Computed values

## Sc$_{4}$S$_{3}$ in R$\bar{3}$m
r2SCAN+rVV10 results
lowest zone-center optical phonon frequency (negative if imaginary): 97.15 cm-1

## Hf$_{2}$VIrO$_{8}$ in Cmm2
DFT-LDA results
remark: doubtful: it includes the strain energy of another functional's geometry
formation enthalpy: -2.9 eV atom⁻¹

## rhombohedral BaTiO$_{3}$
GGA-PBEsol results
lowest zone-center optical phonon frequency (negative if imaginary): 163.4 cm-1
Tr(κ$_{L}$)/3 at room temperature: 6.400 W/(m·K)
κ$_{L}$ perpendicular to c at room temperature: 6.487 W/(m·K)
c-axis lattice thermal conductivity at room temperature: 6.225 W/(m·K)
isotopically pure lattice thermal conductivity κ$_{pure}$ at room temperature, averaged over x, y and z: 6.424 W/(m·K)
measured: BaTiO3 (P4mm): thermal conductivity 3 W/(m K) (ceramic), thermal conductivity 5.5 W/(m K) (in the basal plane, 300 K, steady state), thermal conductivity 2.6 W/(m K) (single crystal, along c, 295 K, frequency-domain thermoreflectance)

## Zr$_{2}$TaRh in P4/mmm, lattice fixed to that of Ti$_{2}$TaRh
r²SCAN results
basal-plane ρλ: 7.326 10⁻¹⁶ Ω m²
bulk resistivity × MFP, c direction: 11.10 10⁻¹⁶ Ω m²

## B$_{2}$NP in P$\bar{4}$m2
GGA-PBEsol results
lowest zone-center optical phonon frequency (negative if imaginary): 402.6 cm-1

## CuAl3 in P21/m, on the lattice of AgAl3
r²SCAN results
average nearest-neighbor distance: 2.676 angstrom
average Cu-site bond length (12 nearest neighbors): 2.797 angstrom

## Sr$_{3}$CuAg$_{2}$As$_{3}$ in R32, (10$\bar{1}$0) plane strained biaxially by -3%
PET-OMAD-S (machine-learned potential) results
strain-induced change in total energy: 16.28 meV atom⁻¹
half-trace of the in-plane stress tensor (compression negative): -3.823 GPa

## NbMo in Amm2
GGA-PBEsol results
room-temperature resistivity: 6 micro-ohm cm